When Mo2Ta2C3 [C2/m] is calculated with PBEsol (remark: without LO-TO splitting), the maximum zone-center phonon frequency (no LO-TO splitting) is 717 cm⁻¹.

When HfCuSn [P63mc] ([1-100] axis strained uniaxially by -2%) is calculated with MACE-MPA-0 (machine-learned potential), the cell volume per atom is 18.5 A^3/atom.

We ran r²SCAN on ordered MnAlSi0.25Ge0.75 [I4mm] and found that its cell volume per atom is 14.6 A^3/atom.

When SrHN [I4mm] is calculated with optB88-vdW, the compression modulus is 60 GPa.

When Hf2ZrSe3Te3 [P31m] is calculated with r²SCAN (remark: doubtful: it includes the strain energy of another functional's geometry), the formation energy from the elements is -1.28 eV atom⁻¹.

We ran PBEsol on ScHfIr2 [Cmmm] and found that its compression modulus is 203 GPa.

We ran MS-PBEl on ordered NbSe0.5S0.5 [Pmm2] and found that its near-Fermi-level density of states (DOS, window half-width ≈ 0.4 eV) is 0.589 states/eV per atom and its mixing enthalpy with respect to P-6m2 NbS and P-6m2 NbSe is -10.43 meV per atom.

We ran MACE-MPA-0 (machine-learned potential) on ordered K0.5Na0.5Mg0.25Zn0.75P [Fmm2] (remark: without LO-TO splitting) and found that its maximum zone-center phonon frequency (no LO-TO splitting) is 313 cm⁻¹.

We ran CHGNet 0.3.0 (machine-learned potential) on NiGaF6 [R-3] and found that its compression modulus is 41 GPa.

We ran PET-OMat-S (machine-learned potential) on PtPdNi2Si2 [P4mm] and found that its cell volume per atom is 12.9 A^3/atom.

When AgInSnTe3Se [P1] is calculated with HSE06, the formation energy from the elements is -0.36 eV atom⁻¹.

We ran PBEsol on ordered In0.5Al1.5NAs [P3m1] and found that its formation energy from the elements is -0.37 eV atom⁻¹.

We ran PBEsol on LiCuInAlTe4 [I-4] ([110] axis strained uniaxially by +2%) (remark: doubtful) and found that its average high-frequency dielectric constant is 9.107 and its n∞ (orientational average) is 3.018.

When gamma-InSe [R3m] is calculated with rev-vdW-DF2 (remark: without LO-TO splitting), the maximum zone-center phonon frequency (no LO-TO splitting) is 217 cm⁻¹. In experiments on it, the highest zone-centre phonon is 227 cm⁻¹ (gamma (layered), Raman).

When Ta2WVC4 [Pmm2] is calculated with PBEsol, the formation energy from the elements is -0.20 eV atom⁻¹.

We ran SevenNet-l3i5 (machine-learned potential) on LuTaO4 [Cmc21] and found that its polycrystalline shear modulus in the Voigt-Reuss-Hill approximation is 53.43 GPa, its modulus of elasticity (Hill average) is 138.7 GPa, its Poisson's ratio (Voigt–Reuss–Hill average) is 0.298, its polycrystalline longitudinal sound velocity is 4.625 km/s, its S-wave velocity of the polycrystalline material is 2.482 km/s and its θD^el is 347.4 K.

When In3Al2SbS6 [C2/m] is calculated with PET-MAD-S 1.6 (machine-learned potential), the cell volume per atom is 22.0 A^3/atom.

We ran LDA on Ga4AlP2Bi3 [R3m] and found that its computed VBM–CBM gap is 0.00 eV.

When LiBGeO4 [I-4] (on the lattice of LiBSiO4) is calculated with GW (G0W0 from HSE06), the computed VBM–CBM gap is 8.74 eV.

We ran LDA on hexagonal MnCoGe [P63/mmc] (biaxial ε∥ = +0.8%, (10-10) plane) and found that its magnetization M is 1.05 μB/atom. In the lab, unstrained MnCoGe (Ni2In type, P63/mmc) shows a saturation moment per atom of 0.92 μB (approximate).

We ran HSE06 on Sn2ZrSiO6 [R3] and found that its electron effective mass is 0.98 m₀.

We ran LDA on Al2BiSbO8 [Cmmm] and found that its computed direct band gap is 0.636 eV.

When KIrSe2 [P-3m1] is calculated with optB88-vdW (remark: without LO-TO splitting), the maximum zone-center phonon frequency (no LO-TO splitting) is 208 cm⁻¹.

We ran r²SCAN on Al4NP2As [Cm] and found that its mean radius of the first coordination shell around the aluminum site is 2.226 Å.